DFT results

Task: estimate the r2SCAN+rVV10 result for SrPb2WO6 in R3.
Answer: mean atomic volume 15.0 Å³/atom

Q: What does DFT-r2SCAN give for ErAlO$_{3}$ in No. 63?
A: The mean atomic volume is 9.9 Å³/atom.

Experimentally, H2SO4 (C2/c) has a volume of 11.15 Å³/atom (diffraction).
Q: What does r2SCAN+D4 give for H$_{2}$SO$_{4}$ in No. 14?
A: The mean atomic volume is 10.1 Å³/atom.

Q: What does r2SCAN+U give for GaAl$_{2}$CrO$_{6}$ in No. 8?
A: The mean atomic volume is 10.0 Å³/atom.

Task: estimate the DFT-PBE result for LiSrBi in No. 194.
Answer: mean atomic volume 29.9 Å³/atom

Q: What does DFT-PBE give for CuZnMn3O8 in Cm?
A: The mean atomic volume is 10.4 Å³/atom.

Q: What does DFT-PBE give for C15 CuBe$_{2}$?
A: The mean atomic volume is 9.0 Å³/atom.

Q: What does DFT-r2SCAN give for Cu$_{2}$CdSe$_{6}$ in No. 14?
A: The mean atomic volume is 21.1 Å³/atom.

Q: What does DFT-r2SCAN give for LiCa$_{9}$ in No. 166?
A: The mean atomic volume is 41.5 Å³/atom.

Q: What does r2SCAN+rVV10 give for Rb$_{2}$LiCrBr$_{6}$ in No. 164?
A: The mean atomic volume is 28.9 Å³/atom.

When SbSBr (Pnma) is measured, the volume is 26.18 Å³/atom (diffraction).
Task: estimate the r2SCAN+rVV10 result for SbSBr in Pnma.
Answer: mean atomic volume 26.8 Å³/atom

In experiments on CaGe(PO4)2 (C2/c), the volume is 11.48 Å³/atom (293 K, diffraction).
Task: estimate the DFT-r2SCAN result for CaGe(PO4)2 in C2/c.
Answer: mean atomic volume 11.5 Å³/atom

Task: estimate the DFT-r2SCAN result for LiV3O6 in R3.
Answer: mean atomic volume 9.5 Å³/atom

Q: What does r2SCAN+U+rVV10 give for NiCl$_{3}$ in No. 2?
A: The mean atomic volume is 20.9 Å³/atom.

Q: What does DFT-r2SCAN give for Co$_{3}$SeS$_{5}$ in No. 31?
A: The mean atomic volume is 14.9 Å³/atom.

Q: What does r2SCAN+rVV10 give for KLi$_{2}$EuTe$_{4}$ in No. 107?
A: The mean atomic volume is 28.8 Å³/atom.